Within G0W0 from r2SCAN, trigonal NaMg2PBr2 (P-3m1) is found to have a computed excess of the least direct gap over the band gap by G0W0, before the exciton of 0.06 eV.
Within DFT (r2SCAN), trigonal LaMg2FeH8 (P-3m1) is found to have a magnetic moment of 0.00 μB/atom.
When BaO (Fm-3m) is measured, the smallest direct gap is 3.98 eV (NaCl type, single crystal, 2 K, direct gap at X point). rock-salt BaO was studied in G0W0 from r2SCAN, where its least direct gap by G0W0 from r2SCAN equals 3.84 eV and its excess of the least direct gap over the band gap by G0W0 from r2SCAN equals 0.00 eV.
In the lab, CuInTe2 (I-42d) shows a formation enthalpy of -107.1 kJ/mol, or -0.2775 eV/atom. Within HSEsol, chalcopyrite CuInTe2 is found to have a formation energy of -0.40 eV/atom.
PdPtSe2 (P42/m) was studied in DFT (r2SCAN), where its density equals 9.57 g/cm³, its energy above competing phases equals 9 meV/atom, its cohesive energy equals 4.09 eV/atom and its states at Fermi level equals 0.02 per eV per atom.
Experiment gives NbBO4 (I41/amd) a volume of 8.81 Å³/atom (diffraction). Within r2SCAN+rVV10, tetragonal NbBO4 (I41/amd) is found to have a volume of 8.8 Å³/atom.
rhombohedral AlSbO3 (R-3) was studied in DFT (PBE), where its magnetic moment equals 0.00 μB/atom.
Measurements on LiFe2F6 (P42nm) find a volume of 11.34 Å³/atom (diffraction). tetragonal LiFe2F6 (P42/mnm) was studied in DFT (r2SCAN), where its volume equals 10.9 Å³/atom.